First-principles data

Crystal	Space group	Case	measured	Method	Remark	Result
Mg7ZnSn4	P-43m	-	-	HSE06	-	bulk modulus K 45 GPa
Ge3 S4 Se2	P3m1	-	-	rev-vdW-DF2	-	electronic DOS in a window of about ±0.2 eV centered on the Fermi energy 0.177 states/eV per atom
La2 Mg1 N1 Zn1	P4/mmm	at 3 gigapascals	-	PBEsol	-	a 5.037 Å; c-axis length 4.153 Å; ρ_calc 6.012 g/cm3; average nearest-neighbor distance ⟨d_NN⟩ 2.491 Å; smallest first-neighbour distance of magnesium 2.077 Å; maximum first-shell bond length around magnesium 2.077 Å
Zr2C (dizirconium carbide)	P-3m1	-	-	HSE06	-	calculated bandgap energy 0.00 eV
Ba3SrNb2O9	P-3m1	-4.5% biaxial strain in the (10-10) plane	-	HLE17	-	calculated bandgap energy 3.20 eV
B6 Hf1 V2	P6/mmm	-	-	LDA	-	calculated bandgap energy 0.00 eV
C2 Ge7 Sn1	I-4m2	under biaxial strain of +2% in the (100) plane, other dimensions fixed	-	r2SCAN	-	softest optical mode frequency at q = 0 (negative if unstable) 45.84 cm^-1
Mg1 N4 Ni1 Th2	Pmm2	shear strain of +1.5% between the [001] and [100] directions	-	PET-MAD-S 1.6 (machine-learned potential)	without LO-TO splitting	maximum zone-center phonon frequency (no LO-TO splitting) 602 cm^-1
As5 Ga4 In1	Imm2	-	-	r2SCAN	-	harmonic mean of the directional hole effective masses 0.105 m₀
Ag4 Mg3 Zr1	P4/mmm	-	-	SOGGA	-	formation energy -0.15 eV/atom
Al1 La2 Ni2	Immm	-	-	r2SCAN	-	formation energy -0.40 eV/atom
M'-yttrium tantalate	P2/c	(010) plane strained biaxially by -1.5%	YTaO4 (P2/c): optical gap = 5.1 eV (at an unstated temperature, from absorption and luminescence, on a powder)	HSE06	-	calculated bandgap energy 5.71 eV
Ag1 Au1 Mg2 Sr1	Fmm2	-	-	r2SCAN	-	a 6.237 Å; length of lattice vector b 6.246 Å; c-axis length 12.45 Å; ρ_calc 6.040 g/cm3; average nearest-neighbor distance ⟨d_NN⟩ 2.897 Å; mean interatomic distance between strontium and its 16 nearest neighbouring atoms 3.618 Å
Nb1 Si2 Ta2 Zr1	Fmm2	-	-	LDA	-	electronic DOS in a window of about ±0.2 eV centered on the Fermi energy 0.611 states/eV per atom
Al5 Ru3	Cmm2	-	-	HSE06	-	electronic DOS in a window of about ±0.2 eV centered on the Fermi energy 0.188 states/eV per atom
Cu1 Sc1 Ti4	P4/mmm	-	-	MS0	-	formation energy -0.02 eV/atom
Ca1 La1 Pd1 Zn1	Amm2	-	-	MACE-MPA-0 (machine-learned potential)	without LO-TO splitting	maximum zone-center phonon frequency (no LO-TO splitting) 163 cm^-1
F1 Na3 Te1	Pm-3m	-	-	r²SCAN+D3(BJ)	-	volume per atom 19.8 Å^3/atom
Br2 Ca1 Cl2 Li2	Cmmm	-	-	HSE06	-	average electron effective mass 0.42 m₀
Al1 N6 Sc2 Y3	Cmmm	-	-	PET-OMAD-S (machine-learned potential)	-	formation energy -1.70 eV/atom
Ag2 Ba1 Hf1 S4	I222	-	-	PET-OMat-S+D3(BJ) (machine-learned potential)	-	formation energy -1.21 eV/atom
V6IrAl	Pm-3	-	-	r²SCAN+SOC	-	formation energy -0.40 eV/atom
Mo1 Nb2 Ta3	Cmmm	-	-	LDA	-	electronic DOS in a window of about ±0.4 eV centered on the Fermi energy 1.178 states/eV per atom
Pb1 Si1 Sn1 Sr2	Pm	(010) plane strained biaxially by -1.2%	-	HSE06	without LO-TO splitting	maximum zone-center phonon frequency (no LO-TO splitting) 296 cm^-1